Calculated properties

- MgHfTiO₅ (space group C2/m, monoclinic): SevenNet-l3i5+D3(BJ) (machine-learned potential) average volume per atom 12.4 A^3/atom
- ordered Nb₀.₅Ta₀.₅Si (010) (space group Amm2, orthorhombic), 6.5 Å film: RPBE D(E) averaged from about 0.2 eV below to about 0.2 eV above E_F 0.528 states/eV per atom
- In₂BAs₃ (11-20) (space group P3m1, trigonal), 6.1 Å film: DFT-PBE γ_surf 0.13 J/m^2
- SrHg (space group Pm-3m, cubic): RPBE average volume per atom 30.3 A^3/atom; vs experiment: volume = 30.93 Å³/atom (diffraction)
- LaNi₂As₂ (space group Cmme, orthorhombic), Ni-site Co (4-fold site), 1 in 12: DFT-PBEsol lattice parameter a 5.929 Å, unit-cell edge length b 5.954 Å, cell parameter along the c axis 9.386 Å, average distance from the impurity site to the 4 nearest atoms 2.405 Å, per-atom volume change ΔV/V_0 -0.134 %
- MnFePdSi (space group F-43m), (110) surface, 8.2 Å film: PET-OMat-S (machine-learned potential) γ_surf 1.49 J/m^2
- ordered NiGe₀.₅Si₀.₅, (100) surface slab, about 9 Å thick, with Ti for the outermost Ge: DFT (r2SCAN) D(E) averaged from about 0.2 eV below to about 0.2 eV above E_F 0.421 states/eV per atom
- VSe₂ (vanadium diselenide) (space group P-3m1, trigonal): r2SCAN+D3(BJ) D(E) averaged from about 0.2 eV below to about 0.2 eV above E_F 0.776 states/eV per atom, mean Fermi speed 3.004 10⁵ m/s